{"compound": "orthorhombic germanium monosulfide", "space_group": "Pnma", "system": "two-dimensional structure, 3 layers", "method": "rev-vdW-DF2", "electron affinity [eV]": 3.78, "measured": "GeS (Pnma): electron affinity 4.11 eV (photoemission ionisation energy minus band gap)"}
{"compound": "GaBO₂S", "space_group": "Ima2", "method": "DFT-PBEsol", "volume [Å³ per atom]": 13.3}
{"compound": "KMgAs(100) slab", "space_group": "P4/nmm", "system": "11.4 Å film", "method": "DFT-PBE", "mean distance to the nearest neighbour [Å]": 2.916, "distance between the film's outermost nuclei [Å]": 9.340, "shortest distance between two atoms [Å]": 2.576}
{"compound": "PZT 50/50 (Pb₂ZrTiO₆)", "space_group": "Pmm2", "system": "N incorporated on the O sublattice (next to 2 Zr), 16.7% N", "method": "DFT-r2SCAN", "theoretical widest gap near the Fermi level [eV]": 1.254, "theoretical gap between filled and empty levels [eV]": 0.000}
{"compound": "tellurium-I", "system": "Sb at a substitutional site, 11.1% Sb", "method": "PBE+D3(BJ)", "remark": "doubtful", "mean distance from the doped site to its 2 nearest neighbours [Å]": 3.010}
{"compound": "PbBr2", "space_group": "Cmce", "system": "sheet, 3 layers", "method": "r2SCAN+rVV10", "theoretical band gap [eV]": 2.97, "measured": "bulk PbBr2 (Pnma): optical gap 3.97 eV (8 K, polarized reflectance)"}
{"compound": "YSc₂InN₄", "space_group": "P2/m", "method": "DFT (LDA)", "volume [Å³ per atom]": 12.1}
{"compound": "Sn₄SSe₂Te", "space_group": "Pm", "system": "two-dimensional structure, 2 layers", "method": "RPBE", "remark": "doubtful", "ionization energy [eV]": 4.28}
{"compound": "θ-aluminum oxide(100) slab", "space_group": "C2/m", "system": "11.5 Å film", "method": "DFT-HSE06", "theoretical band gap [eV]": 6.10, "measured": "bulk Al2O3 (θ, C2/m): band gap 7.4 eV"}
{"compound": "Hf2ZrTiO8", "space_group": "P-42m", "system": "neutral Ti-on-Hf antisite, 24-atom cell", "method": "DFT-PBEsol", "mean outward shift of the defect site's first shell of neighbours [Å]": -0.008, "largest shift of a host atom [Å]": 0.163}
{"compound": "Sc₂InN₃(101̄0) slab", "space_group": "P3̄m1", "system": "8.4 Å film", "method": "DFT-r2SCAN", "ionization energy [eV]": 3.70}
{"compound": "BaScO₂I", "space_group": "Cmcm", "system": "neutral Ba-site vacancy, 30-atom cell", "method": "DFT-PBEsol", "theoretical widest gap near the Fermi level [eV]": 2.182, "theoretical gap between filled and empty levels [eV]": 0.764}
{"compound": "cubic platinum dibismuthide(001) slab", "system": "6.7 Å film", "method": "RPBE", "work function [eV]": 3.94}
{"compound": "CsRbSe(100) slab", "space_group": "P4/nmm", "system": "5.7 Å film", "method": "PW91", "remark": "doubtful: it includes the strain energy of another functional's geometry", "surface energy [J/m²]": 0.22}
{"compound": "Al₅P₂As₃(100) slab", "space_group": "Imm2", "system": "5.9 Å film", "method": "PBE+D4", "theoretical band gap [eV]": 0.24}
{"compound": "lithium hexafluorotitanate (Li₂TiF₆)", "space_group": "P4₂/mnm", "system": "(001) surface, 13.6 Å film", "method": "DFT-PBE", "surface energy [J/m²]": 0.21}